SnGe4C [Cm] by PET-OMAD-S (machine-learned potential) => shear modulus (Hill average) 39.90 GPa, Young's modulus (Hill average) 102.3 GPa, Poisson's ratio (Hill average) 0.282, Vickers hardness (empirical estimate) 6.024 GPa, longitudinal speed of sound in a polycrystal 4.763 km/s, transverse speed of sound in a polycrystal 2.623 km/s
Zn3Ga5 [R-3m], neutral Ga vacancy (next to 2 Ga and 4 Zn), 32-atom cell, Ga-rich by DFT-PBEsol (remark: doubtful) => defect formation energy 0.21 eV
SrRuIrGa2 [I-4m2], (100) surface plane, 6.4 Å film by MS1 (remark: doubtful: it includes the strain energy of another functional's geometry) => surface energy 1.55 J/m²
BeP2 [C2/c], Rh substituting for P (site 1 of 5), 1 in 16 by DFT-PBEsol => substitution energy 1.39 eV
Mg2MnNi3 [P6_3/mmc], (10-10) surface plane, 8.4 Å film by DFT-HSE06 (remark: doubtful: it includes the strain energy of another functional's geometry) => surface energy 1.36 J/m²
LaCrOSe2 [C2/m], (010) surface plane, 3.9 Å film by MACE-MPA-0 (machine-learned potential) => surface energy 0.39 J/m²
HfIrSn [F-43m], (110) surface, 11.1 Å film by DFT-r2SCAN => work function 4.13 eV
NbVW [Imma] by DFT-PBEsol => density of states within about 0.4 eV of the Fermi level 0.580 states/eV per atom
Al3PSb2 [P3m1], V_Sb^× (site 2 of 4), 36-atom cell by DFT-HSE06 (remark: doubtful) => computed widest gap near the Fermi level 0.364 eV, computed gap between filled and empty levels 0.000 eV
body-centered cubic V by r²SCAN-L => computed band gap 0.00 eV [experimental value: band gap 0 eV (a metal, no gap)]
CrIr4 [I4/m], (001) surface plane, 7.5 Å film by DFT-PBEsol => surface energy 3.39 J/m²
Ti5CN4 [I4/mmm], (001) surface plane, 10.6 Å film by DFT-r2SCAN => density of states within about 0.2 eV of the Fermi level 0.513 states/eV per atom